Within HSE06, Mg2MnSe3 (space group Imm2) is found to have a calculated least direct gap of 3.40 eV. Within HSE06, SrTeSe2 (space group Pm) is found to have a calculated least direct gap of 1.13 eV, a calculated band gap with spin-orbit coupling of 0.79 eV and a calculated least direct gap with spin-orbit coupling of 1.00 eV. Ag2KSbBr6 (space group R3) was studied in HSE06, where its calculated least direct gap equals 3.29 eV, its calculated band gap with spin-orbit coupling equals 3.10 eV and its calculated least direct gap with spin-orbit coupling equals 3.15 eV. Within HSE06, MgKRbCl4 (space group I4mm) is found to have a calculated least direct gap of 6.60 eV and a calculated band gap with spin-orbit coupling of 6.36 eV. Within HSE06, SnCuAc2O6 (space group C2/m) is found to have a calculated least direct gap of 3.75 eV and a calculated band gap with spin-orbit coupling of 3.59 eV. Cu2La2O2SeS (space group P4mm) was studied in HSE06, where its calculated least direct gap equals 2.79 eV and its calculated band gap with spin-orbit coupling equals 2.76 eV. Within HSE06, BHSe (space group C2/m) is found to have a calculated least direct gap of 3.30 eV and a calculated band gap with spin-orbit coupling of 3.22 eV. GdS3H3 (space group P63/m) was studied in HSE06, where its calculated least direct gap equals 3.00 eV. NbCaSr2O6 (space group C2/m) was studied in HSE06, where its calculated least direct gap equals 0.11 eV. SrCaZnN2 (space group I4mm) was studied in HSE06, where its calculated least direct gap equals 1.75 eV and its calculated band gap with spin-orbit coupling equals 1.68 eV. TcRb2I2Cl4 (space group I4/mmm) was studied in r²SCAN+rVV10, where its calculated least direct gap equals 1.79 eV and its calculated band gap with spin-orbit coupling equals 1.47 eV. BeZnTe2 (space group P-4m2) was studied in HSE06, where its calculated least direct gap equals 2.79 eV, its calculated band gap with spin-orbit coupling equals 2.22 eV and its calculated least direct gap with spin-orbit coupling equals 2.48 eV. PdNiAgF6 (space group P42nm) was studied in HSE06, where its calculated least direct gap equals 1.17 eV. Sr2SI2 (space group R-3m) was studied in HSE06, where its calculated least direct gap equals 4.39 eV, its calculated band gap with spin-orbit coupling equals 3.62 eV and its calculated least direct gap with spin-orbit coupling equals 4.10 eV. K2Cu2S3O12 (space group P212121) was studied in r²SCAN+U, where its calculated least direct gap equals 2.16 eV. Within HSE06, NpPt3Rb2S6 (space group Fmmm) is found to have a calculated least direct gap of 2.09 eV. Within r²SCAN+rVV10, C12H10ClNO2Ru (space group P-1) is found to have a calculated least direct gap of 2.56 eV. Within HSE06, ErKCs2F6 (space group I4/m) (remark: 4f levels left out) is found to have a calculated least direct gap of 8.84 eV. As measured, CuGaO2 (Pna21) has an optical gap of 1.47 eV (at an unstated temperature, by diffuse reflectance, on a powder) and a band gap of 1.47 eV (powder, diffuse reflectance absorption edge). wurtzite-derived beta-copper(I) gallium oxide was studied in HSE06, where its calculated least direct gap equals 1.75 eV and its calculated band gap with spin-orbit coupling equals 1.54 eV. Measurements on In3CuSe5 (ordered vacancy compound) find a band gap of 1.21 eV. Within HSE06, In3CuSe5 (space group P1) is found to have a calculated least direct gap of 1.19 eV and a calculated band gap with spin-orbit coupling of 1.16 eV. Within HSE06, BiCeLiS4 (space group Imma) is found to have a calculated least direct gap of 1.65 eV, a calculated band gap with spin-orbit coupling of 1.48 eV and a calculated least direct gap with spin-orbit coupling of 1.48 eV. KAs2F7 (space group P21/c) was studied in HSE06, where its calculated least direct gap equals 6.43 eV and its calculated band gap with spin-orbit coupling equals 6.37 eV. MgSO3 (space group P21/c) was studied in HSE06, where its calculated least direct gap equals 6.73 eV and its calculated band gap with spin-orbit coupling equals 6.72 eV. radium dichloride (space group Fm-3m) was studied in HSE06, where its calculated least direct gap equals 6.58 eV, its calculated band gap with spin-orbit coupling equals 6.46 eV and its calculated least direct gap with spin-orbit coupling equals 6.48 eV. Within HSE06, U3Cs4Si4O17 (space group Cm) is found to have a calculated least direct gap of 2.42 eV. Within r²SCAN+rVV10, C7H5NO3S (space group P21/c) is found to have a calculated least direct gap of 3.85 eV. InHg2CsCl4 (space group P1) was studied in HSE06, where its calculated least direct gap equals 3.03 eV, its calculated band gap with spin-orbit coupling equals 2.77 eV and its calculated least direct gap with spin-orbit coupling equals 3.01 eV. Within HSE06, USm2O6 (space group Immm) (remark: 4f levels left out) is found to have a calculated least direct gap of 3.20 eV, a calculated band gap with spin-orbit coupling of 2.99 eV and a calculated least direct gap with spin-orbit coupling of 3.08 eV. NpSrRb2O4 (space group P2/m) was studied in HSE06, where its calculated least direct gap equals 3.10 eV. NbCoTlSe3 (space group P21/m) was studied in HSE06, where its calculated least direct gap equals 0.93 eV. Cs3PmSb2O6 (space group P-3m1) was studied in HSE06 (remark: 4f levels left out), where its calculated least direct gap equals 3.94 eV, its calculated band gap with spin-orbit coupling equals 3.88 eV and its calculated least direct gap with spin-orbit coupling equals 3.89 eV. Ru2Nb2SbAs (space group Pm) was studied in r2SCAN, where its calculated least direct gap equals 0.92 eV and its calculated band gap with spin-orbit coupling equals 0.48 eV.